Simulation summary

DFT-r2SCAN predicts that iron monoboride (FeB) in Cmcm, No. 63 has an electronic density of states near the Fermi level (within about 0.4 eV) of 0.496 states/eV per atom, a spin polarization near EF of -47.17 % and a maximum atom-resolved spin moment of 1.943 Bohr magnetons. Experiment gives FeB (Pnma) an ordered moment of 1.1 μB (for Fe, 4 K, magnetisation).
DFT (LDA) predicts that HfZrTi2N4 in Cm (1 + 1 superlattice) has an electronic density of states near the Fermi level (within about 0.4 eV) of 0.380 states/eV per atom.
SevenNet-0 (machine-learned potential) predicts that Ag2Cu4NiPt in P4/mmm, No. 123 (1 + 1 superlattice) has a cell volume per atom of 13.7 Å³ per atom.
PBEsol+D3(BJ) gives a 2D sheet of GaInSe2 (remark: doubtful) an electron affinity of 4.31 eV.
DFT-r2SCAN predicts that GeSi7Ta4 in Imm2, No. 44 has an electronic density of states near the Fermi level (within about 0.4 eV) of 0.265 states/eV per atom.
PBE+D3(BJ) gives Mo2S2TeSe in R3m (1 + 1 superlattice) (remark: doubtful) a direction-averaged optical dielectric constant of 15.56 and an isotropically averaged refractive index n(λ → ∞) of 3.944.
DFT-PBEsol predicts that GeHfO8Zr2 in P1, No. 1 (1 + 1 superlattice) (remark: doubtful: it includes the strain energy of another functional's geometry) has a formation energy of -3.10 eV per atom.
PBE+D3(BJ) gives a 2D sheet of Sb2SeTe2 (two layers, parallel, Te over Se) a bilayer E_bind per unit area of 0.243 J m⁻².
rev-vdW-DF2 predicts that a sheet of MoTe2 has a formation energy of -0.17 eV per atom.
DFT-PBE gives AsPt3 in I4/mmm, No. 139 a crystal density of 16.85 g/cm^3, an avg. NN distance rNN of 2.713 Å, a unit-cell parameter a of 3.914 Å, a lattice parameter c of 16.99 Å and an average nearest-neighbor distance around As (CN = 12) of 2.868 Å.
DFT-HSE06 predicts that a 2D sheet of moly disulfide (MoS2) (two layers, turned 180°, S over a hollow) has a calculated smallest valence-to-conduction band gap at the same k-point of 2.262 eV.
DFT-PBEsol predicts that AsGa2In2P2Sb in P3m1, No. 156 (1 + 1 superlattice) has a cell volume per atom of 25.4 Å³ per atom.
MACE-MPA-0 (machine-learned potential) predicts that CoGe2NiSi2 in R3m, No. 160 (4 + 4 superlattice) has a K0 of 148 GPa.
DFT-PBEsol predicts that O6SSeSr2 in Pm, No. 6 (1 + 1 superlattice) has a cell volume per atom of 14.5 Å³ per atom.
PBEsol+D3(BJ) predicts that a 2D sheet of SSb2SeTe (two layers, parallel, Te over S) (remark: doubtful) has a valence band maximum below the vacuum level of 5.74 eV.
BLYP gives CoCu2NiTi4 in P4mm, No. 99 (1 + 1 superlattice) a magnetic moment of 0.12 μB per atom.